CSi3O8 (space group P3m1, No. 156)
functional: HSE06
calculated Eg: 6.94 eV

Sr3Zr2TiO9 (space group Cmmm, No. 65), [010]–[100] shear strain: +0.75%
functional: PBE0+D3(BJ)-ATM
remark: doubtful: the cell may not be fully relaxed
calculated Eg: 4.88 eV

MnTe (space group Fm-3m), no spin
functional: LDA
calculated Eg: 0.00 eV
lab value: MnTe (NiAs type, P63/mmc): band gap 1.3 eV (bulk crystal)

InGaAlN3 (space group P3m1), +1.5% biaxial strain in the (11-20) plane
functional: PBEsol
calculated Eg: 1.02 eV

CdInAlO4 (space group R3m, No. 160), at 3 GPa
functional: PBE
calculated Eg: 0.99 eV

MgCdSn2P4 (space group I-4, No. 82), (001) biaxial strain, ε = +1%
functional: HSE06@PBE
calculated Eg: 1.55 eV

Hf3ZrSe8, two-dimensional structure, isotropic in-plane strain of +0.75%
functional: PBE0@PBE
calculated Eg: 2.18 eV

SnPb2CGe2 (space group P3m1, No. 156)
functional: vdW-DF-C09
calculated Eg: 0.00 eV

Ag2PbSbI (space group P3m1, No. 156), at the lattice parameters of Ag2PbAsI
functional: HSE06@PBE
calculated Eg: 0.56 eV

BeTeO4 (space group I-4, No. 82), [100]–[001] shear strain: +3.6%
functional: LDA
calculated Eg: 2.81 eV

GaAlO3 (space group R3, No. 146), (0001) biaxial strain, ε = +1%
functional: PBE+D3
calculated Eg: 3.70 eV
lab value: GaAlO3 (alloy, R-3c): band gap 6.45 eV (film, XPS energy-loss onset)

LaScAl2O6 (space group I-42m, No. 121), at 1.5 GPa
functional: HSE06+D3(BJ)-ATM
calculated Eg: 4.66 eV

spinel MgRh2O4 (space group Fd-3m, No. 227), (111) biaxial strain, ε = +2%
functional: PBEsol
calculated Eg: 0.93 eV

PbSc2Te4, two-dimensional structure
functional: LDA (VWN)+SOC
calculated Eg: 0.56 eV

O3-NaRhO2 (space group R-3m, No. 166)
functional: HSE06
calculated Eg: 3.24 eV
lab value: band gap 1.8 eV (298 K, UV-vis diffuse reflectance)

ScCdInO4 (space group Imma), -3% uniaxial strain along [100]
functional: r²SCAN
calculated Eg: 2.35 eV

Na6CdCl8 (space group Fm-3m, No. 225)
functional: PBE
calculated Eg: 4.09 eV

rhombohedral KNbO3 (space group R3m)
functional: HSE06@PBE
calculated Eg: 4.27 eV

Ti3B2Si (space group P6_3/mmc, No. 194), +1.6% biaxial strain in (0001), no Poisson relaxation
functional: PBE
calculated Eg: 0.00 eV

HfCrFe2 (space group P4/mmm)
functional: PBEsol
calculated Eg: 0.00 eV

CdZn3O4 (space group Pm), +1.5% biaxial strain in the (001) plane
functional: HSE06
calculated Eg: 1.82 eV
lab value: CdZn3O4 (alloy, P63mc): band gap 2.46 eV (film, near-band-edge luminescence)

TiPdSi2 (space group Pmc2_1, No. 26), (100) biaxial strain, ε = +0.5%
functional: r²SCAN
calculated Eg: 0.00 eV

4H-CdBr2
functional: PBE+D3(BJ)
calculated Eg: 2.81 eV
lab value: CdBr2 (R-3m): band gap 4.47 eV

In3Ga4AlSe8 (space group P3m1, No. 156), uniaxially strained by +2% along [1-100], zero transverse strain
functional: PBE+D3(BJ)
calculated Eg: 0.45 eV

ZrHf3O8 (space group Immm, No. 71), at the lattice parameters of ZrTi3O8
functional: r²SCAN
calculated Eg: 4.64 eV

ZnGa2S4 (space group I-42m, No. 121)
functional: GLLB-SC
calculated Eg: 3.54 eV

InGaAl2Se6 (space group R3, No. 146), [0001]–[1-100] shear strain: +3.38%
functional: PBEsol
calculated Eg: 0.22 eV

Mo2S3Se, two-dimensional structure
functional: MS2
calculated Eg: 1.73 eV

Al3GaO6 (space group R3, No. 146), at 4 GPa
functional: HSEsol
calculated Eg: 6.84 eV
lab value: Al3GaO6 (alloy, R-3c): band gap 7.88 eV (film, XPS energy-loss onset)

Sc2GeSiO7 (space group Cm, No. 8)
functional: PBEsol
calculated Eg: 4.51 eV

W4Se7S (space group Cm, No. 8)
functional: PBE+D3(BJ)
calculated Eg: 0.85 eV

MnFeB2 (space group P21/m), -0.5% biaxial strain in the (001) plane
functional: PBEsol
calculated Eg: 0.00 eV